Calculated properties

We ran HSE06 on AgTlMnTe2 (space group F222, #22) (under 1.5 GPa) and found that its volume is 28 Å³ per atom.

We ran PBEsol on Cr3Fe5 (space group Cmmm, #65) (remark: doubtful) and found that its volume is 10 Å³ per atom.

We ran SevenNet-l3i5 (machine-learned potential) on ordered GeS0.5Te0.5 (space group Pmc21, #26) (remark: doubtful: it relaxed to a cell whose proportions differ from the given one's by over 8%) and found that its volume is 27 Å³ per atom.

When CdBiO2F (space group P21/m, #11) is calculated with HSE06+D3, the volume is 16 Å³ per atom.

When InGa4P4Sb (space group Imm2, #44) (+2% biaxial strain parallel to (001)) is calculated with r2SCAN, the volume is 23 Å³ per atom.

When hcp Ni (space group P63/mmc) (-3% biaxial strain in the (10-10) plane) is calculated with PBEsol, the volume is 10 Å³ per atom. Experimentally, unstrained Ni (Fm-3m) has a volume of 10.94 Å³/atom (diffraction).

We ran r2SCAN+D3(BJ) on C20H10N4S2 (space group P-1, #2) (under 3 GPa) and found that its volume is 10 Å³ per atom.

We ran GFN1-xTB (tight binding) on NbMo3S4Se4 (space group P-6m2) (remark: doubtful: it relaxed to a cell whose proportions differ from the given one's by over 8%) and found that its volume is 18 Å³ per atom.